DFT results

formula  symmetry  case  theory  remark  result  measured
Ag2Hf3O7  P63  -  HSE06  -  volume 12.8 Å³ per atom  -
TaCBr  P3m1, trigonal  -  HSE06  -  calculated band gap 2.28 eV  -
Au3ScCl6  R-3c, rhombohedral  -  r2SCAN+rVV10  -  volume 23.7 Å³ per atom  -
TiNbMo  I4mm  -  r2SCAN  -  calculated band gap 0.00 eV  -
Mn3SeS2  P-62m, hexagonal  -  r2SCAN  -  density 4.75 g/cm³; energy above competing phases 34 meV/atom; cohesive energy 4.05 eV/atom  -
Pd5PtBi4  Pmm2, orthorhombic  nonmagnetic calculation  r2SCAN  -  volume 20.4 Å³ per atom  -
CrMn  P4/nmm, tetragonal  -  r2SCAN  -  calculated band gap 0.00 eV  -
CaLa2NiO6  Cmc21  -  r2SCAN+U  -  net magnetic moment 0.20 μB per atom  -
GdBiF6  P2_1/m, monoclinic  -  r2SCAN  -  net magnetic moment 0.88 μB per atom  -
Ti2NiAl3  P6_3/mmc, hexagonal  -  r2SCAN  -  net magnetic moment 0.42 μB per atom  -
PbSnS2  P21/m  -  r2SCAN+rVV10  the crystal is unstable  energy to give off solid S 0.99 eV per S atom  -
Fe2(PO4)F3  P2_1, monoclinic  -  PBE  -  volume 19.1 Å³ per atom  -
FeSi-type RuSi  P213  -  HSE06  -  calculated band gap 0.74 eV  band gap 0.26 eV (electrical transport)
La2SbO2  Ibam, orthorhombic  -  PBE  -  net magnetic moment 0.00 μB per atom  -
Cs4Ni3PdCl12  Im-3m, cubic  -  r2SCAN+U+rVV10  -  volume 24.2 Å³ per atom  -
Na4Pt2Be  I4/mmm, tetragonal  -  r2SCAN+rVV10  -  density 5.26 g/cm³; energy above competing phases 161 meV/atom; cohesive energy 3.09 eV/atom; states at Fermi level 0.25 per eV per atom  -